We ran DFT (r2SCAN) on Cd₂Zn₃Se₃Te₂ (R3m, #160) (pressurized to 0.5 GPa) and found that its average volume per atom is 27.2 Å^3/atom.
We ran r2SCAN+D3(BJ) on Sb₈Se₉ (R3̄m, #166) and found that its average volume per atom is 27.6 Å^3/atom.
We ran DFT (LDA) on CuNi₅Al₂ (I4/mmm, #139) and found that its average volume per atom is 10.7 Å^3/atom.
When V6O (P-31m) is calculated with DFT (PBEsol), the average volume per atom is 12.1 Å^3/atom.
We ran PBEsol+SOC on stannite Cu₂HgGeS₄ (I4̄2m, #121) (uniaxial [100] strain of +2%) and found that its average volume per atom is 19.5 Å^3/atom. Experimentally, unstrained Cu2HgGeS4 (I-42m) has a volume of 19.84 Å³/atom (diffraction).
We ran PET-OMat-S (machine-learned potential) on ZrTl₂Ga (I4/mmm, #139) and found that its average volume per atom is 22.4 Å^3/atom.
We ran PET-OMat-S (machine-learned potential) on PdNiAuIn (Pmmm, #47) and found that its average volume per atom is 16.0 Å^3/atom.
We ran DFT (PBEsol) on Cd₄PbS₅ (R3m, #160) and found that its average volume per atom is 26.5 Å^3/atom.
We ran DFT (r2SCAN) on YCr₂AlO₆ (R3, #146) (R3-type order, 50% pairs of dissimilar atoms) (remark: not the ground state) and found that its average volume per atom is 10.3 Å^3/atom.
When PbZnTe2 (R3m) is calculated with rVV10, the average volume per atom is 35.8 Å^3/atom.
When TiCoPtAl (Pmma, #51) (uniaxial [010] strain of +1.5%) is calculated with EAM (force field), the average volume per atom is 14.7 Å^3/atom.
We ran DFT (LDA) on Mn₂RuAuSb₂ (P4̄m2, #115) (uniaxial [110] strain of +3%) and found that its average volume per atom is 19.1 Å^3/atom.
When Zr₂N₂Te (Immm, #71) (ε_biax = +1% in the (001) plane) is calculated with PET-OMat-S (machine-learned potential), the average volume per atom is 20.1 Å^3/atom.
When InGaB₂P₄ (P1, #1) is calculated with PET-OMat-S (machine-learned potential), the average volume per atom is 17.0 Å^3/atom.
We ran DFT (r2SCAN) on CaAuSb (P6₃mc, #186) (ε_biax = +0.8% in the (101̄0) plane) and found that its average volume per atom is 25.5 Å^3/atom. When unstrained CaAuSb (P63/mmc) is measured, the volume is 23.85 Å³/atom (diffraction).
When CoPd₅ (Cmmm, #65) is calculated with EAM (force field), the average volume per atom is 14.2 Å^3/atom.